Calculated properties

* Ga2 Pt8 V1 (space group C2/m): r2SCAN formation energy -0.44 eV per atom
* Fe1 Gd2 O7 Sb1 (space group Imma): HSE06 theoretical least direct gap 3.61 eV, theoretical band gap with spin-orbit coupling 3.40 eV; vs measured: Fe1 Gd2 O7 Sb1 (cubic pyrochlore, Fd-3m): band gap 2.15 eV (powder, UV-visible absorption)
* SrCaRh2N2 (space group P-4m2): r2SCAN mean Bader charge (Sr) 1.44 e, mean Bader charge (Ca) 1.46 e, mean Bader charge (Rh) -0.13 e, mean Bader charge (N) -1.32 e
* Al7 La2 (space group P-3m1): r2SCAN bulk modulus 73 GPa
* Ge1 Hf1 Rh1 (space group Pnma): r2SCAN states at the Fermi level 0.64 per eV per atom
* Ag3FeO4 (space group I-42m): r2SCAN+U magnetisation 0.30 T, spin polarisation at Fermi level 99 %
* BaMg9Ga2 (space group I41/amd): r2SCAN volume 23.8 Å³ per atom
* Au2 Ba1 In1 (space group P6_3/mmc): r2SCAN electrons per atom (filled shells, Ba 5p) 6.0, band centre from the Fermi level (filled shells, Ba 5p) -14.02 eV, electrons per atom (filled shells, Au 5d) 9.7, band centre from the Fermi level (filled shells, Au 5d) -4.63 eV, electrons per atom (filled shells, In 5s) 1.5, band centre from the Fermi level (filled shells, In 5s) -5.80 eV
* Au1 Hf3 (space group Pm-3n): r2SCAN states at Fermi level with spin-orbit coupling 0.78 per eV per atom
* TaV3C2 (space group Imma): r2SCAN permittivity at 633 nm (ε1) 3.0, permittivity at 633 nm (ε2) 21
* Ac2 Ba2 Mn4 O11 (space group Cmmm): r2SCAN+U electron density of states mass 1.4 m_e, effective density of conduction states at 300 K 4.2e+19 per cm³, distance to the next conduction band of its spin 0.24 eV, hole mass 0.79 m_e, hole density of states mass 4.9 m_e, effective density of valence states at 300 K 2.7e+20 per cm³
* C4H7N3O5S (space group Cc): r2SCAN+rVV10 mean Bader charge (C) 0.93 e, mean Bader charge (H) 0.45 e, mean Bader charge (O) -1.37 e, mean Bader charge (N) -1.34 e, mean Bader charge (S) 4.04 e
* NiRh4Pt7 (space group P-3m1): r2SCAN site moments (Ni) 1.10 μB
* Ba2 O5 Sc2 (space group P4/mmm): HSE06 theoretical least direct gap 2.95 eV, theoretical band gap with spin-orbit coupling 2.95 eV
* Cr1 Cs3 F7 (space group Pbam): r2SCAN+U electrons per atom (filled shells, Cs 5p) 6.0, band centre from the valence band top (filled shells, Cs 5p) -5.62 eV, electrons per atom (filled shells, Cr 3d) 3.7, band centre from the valence band top (filled shells, Cr 3d) -3.45 eV, electrons per atom (filled shells, F 2p) 5.6, band centre from the valence band top (filled shells, F 2p) -2.77 eV
* Rh (space group R-3m): r2SCAN formation energy 0.03 eV per atom
* Fe5 Ir1 Si2 (space group P-4m2): r2SCAN electrons per atom (filled shells, Fe 3d) 6.8, band centre from the Fermi level (filled shells, Fe 3d) -2.62 eV, electrons per atom (filled shells, Ir 5d) 8.2, band centre from the Fermi level (filled shells, Ir 5d) -4.03 eV, electrons per atom (filled shells, Si 3p) 3.1, band centre from the Fermi level (filled shells, Si 3p) -5.00 eV
* NaLa(SeO4)2 (space group P-1): r2SCAN distance to the next valence band 0.06 eV
* Ir7 Zn1 (space group Fm-3m): r2SCAN elastic constant (C11) 511 GPa, elastic constant (C12) 253 GPa, elastic constant (C44) 222 GPa
* Y4IrIn3 (space group P4/mmm): r2SCAN permittivity at 633 nm (ε1) 1.4, permittivity at 633 nm (ε2) 16
* Au1 Ir2 Y4 (space group R-3m): r2SCAN reflectance (450 nm) 41 %, reflectance (550 nm) 49 %, reflectance (633 nm) 52 %, reflectance (650 nm) 51 %
* Ag9 In1 La2 Mg2 (space group C222): r2SCAN field gradient Vzz (La) -3.23 ×10²¹ V/m², field gradient's asymmetry (La) 0.08, quadrupole coupling size (La) 16.1 MHz, highest NQR line (La) 3.44 MHz, field gradient Vzz (In) -2.69 ×10²¹ V/m², field gradient's asymmetry (In) 0.55
* La3 Ni1 Rh1 (space group C2/m): r2SCAN unscreened plasma energy of free electrons 2.76 eV, least unscreened plasma energy over polarisations 2.43 eV, lowest plasmon 10.39 eV, plasmonic quality −ε1/ε2 at 633 nm 0.12, sunlight absorbed by an opaque piece 42 %, daylight through a 10 nm film 26 %
* Li4 O6 Rh1 Ti1 (space group C2): r2SCAN electron density of states mass 9.9 m_e, effective density of conduction states at 300 K 7.8e+20 per cm³, distance to the next conduction band of its spin 2.06 eV, hole mass 3.6 m_e, hole density of states mass 3.3 m_e, effective density of valence states at 300 K 1.5e+20 per cm³
* ScO (space group P63/mmc): r2SCAN (remark: metallic, and in good metals electrons carry most of the heat) electronic thermal conductivity by Wiedemann Franz at 300 K 25 W/(m K), bulk over shear modulus 1.45, longitudinal sound speed 8.94 km/s, transverse sound speed 5.36 km/s, mean sound speed 5.93 km/s, Debye temperature 792 K, minimum lattice thermal conductivity 2.2 W/(m K)
* Fe1 Pd1 V6 (space group Pm-3): r2SCAN shear modulus 102 GPa, Young's modulus 261 GPa, Poisson ratio 0.28, density 7.41 g/cm³, hydrostatic bulk modulus 199 GPa, universal anisotropy index 0.41
* O6 Rh2 U1 (space group P4_2/mnm): r2SCAN shifted to the HSE06 gap refractive index at long wavelengths 2.79, electronic permittivity 7.81, refractive index at 589 nm 3.14, birefringence at long wavelengths 0.057, birefringence at 589 nm 0.010, onset of direct absorption at 1 per μm 2.25 eV
* Bi1 C2 Hf4 Se1 (space group P-6m2): r2SCAN interband ε2 (0.5 eV) 39, interband ε2 (0.75 eV) 36, interband ε2 (1 eV) 27, interband ε2 (1.25 eV) 25, interband ε2 (1.5 eV) 23, interband ε2 (2 eV) 16
* C2 Mn1 Sc1 (space group P6_3/mmc): r2SCAN absorption of a small sphere in water (400 to 700 nm) 13 μm²/μm³, absorption of a small sphere in water (700 to 1350 nm) 5.2 μm²/μm³
* Br5 Nb1 (space group P-1): r2SCAN+rVV10 energy above hull 0.0 meV/atom, cohesive energy 3.37 eV/atom, density 4.45 g/cm³; vs measured: Br5 Nb1 (phase not stated): density 4.36 g/cm³
* La3Zn2Ge (space group P-3m1): r2SCAN magnetic moment 0.00 μB per atom
* C6H4MoN6O8Zn2 (space group I-42m): r2SCAN+rVV10 hole mass (in the ab plane) 42 m_e, hole mass (along c) 16 m_e